hexagonal Gd2O2S (P-3m1) / HSE03 / net moment 2.8 μB per atom
Al2CoFe (I41/amd) / r²SCAN+rVV10 (remark: doubtful) / net moment 0.2 μB per atom
3C-BaO3Ru / DFT-PBEsol / net moment 0.3 μB per atom [experimental value: saturation moment per atom = 0.16 μB (3C cubic perovskite)]
Co3FePt (P21/m), external pressure of 12 GPa / DFT-PBEsol / net moment 1.5 μB per atom
Mn3Pt2Fe3 (R-3m), at 1.5 GPa / HISS (remark: not the ground state; doubtful: the run may have ended in a false, metastable or unconverged electronic or spin state) / net moment 2.3 μB per atom
MnNi5Ga4 (P4/mmm) / DFT-r2SCAN / net moment 0.5 μB per atom
Fe3Pd5 (Cmmm), AFM, alternating (100) planes / PBEsol+SOC / net moment 0.0 μB per atom
Heusler Co2MnSi (Fm-3m), biaxial ε∥ = +0.8%, (001) plane / WC / net moment 1.2 μB per atom [experimental value: unstrained Co2MnSi (L2_1 full Heusler, Fm-3m): saturation moment per atom = 1.248 μB (100 K, SQUID magnetometry)]
Fe3NiO6 (Cmmm), uniaxial strain ε = -3% along [001] / MS0 / net moment 0.5 μB per atom
Br6KV2 (P-31m), ferromagnetic order / vdW-DF-cx / net moment 0.6 μB per atom
CCr2N4Ti2Zr (Imm2) / MS-PBEl / net moment 0.5 μB per atom
USiS (P4/nmm), +1.6% biaxial strain in the (001) plane / PBEsol+SOC / net moment 0.4 μB per atom